Calculated properties

formula & symmetry & system & functional & remark & result & measured \\
\hline
TiSiO$_4$ & I$\bar{4}$m2 & -1.2% uniaxial strain parallel to [110] & DFT-PBEsol & - & average lateral strain 0.415 % & - \\
2H-SnS$_2$ & P$\bar{3}$m1 & - & PBE+D3(BJ) & - & bulk modulus B 36 GPa & bulk modulus = 29 GPa (berndtite, single crystal, linear P-V fit to 5 GPa, static compression) \\
beta-cristobalite SiO2 & I-42d & - & SCAN & - & computed smallest valence-to-conduction band gap at the same k-point 6.405 eV & SiO2 (P42/mnm): optical gap = 8.75 eV (single crystal, 290 K, optical absorption threshold) \\
CsRbO6Br2 & R3m & - & PBEsol+D3(BJ) & doubtful: it includes the strain energy of another functional's geometry & heat of formation -0.88 eV/atom & - \\
AlAg & I4$_1$/amd & - & DFT (r2SCAN) & - & average volume per atom 16.5 Å^3/atom & AlAg (R-3m): volume = 17.18 Å³/atom (diffraction) \\
rutile IrO$_2$ & - & - & DFT (r2SCAN) & - & electrical resistivity at 300 K 8.6 μΩ·cm & resistivity = 50 μΩ cm (300 K) \\
zinc-blende InP & F-43m & +1% biaxial strain in the (111) plane & GW (G0W0 from PBE) & - & computed smallest valence-to-conduction band gap at the same k-point 1.122 eV & unstrained InP (cubic (-43m), F-43m): band gap = 1.35 eV \\
HfSiC$_2$ & P3m1 & - & DFT (r2SCAN) & - & CBM effective mass 0.35 m0 & - \\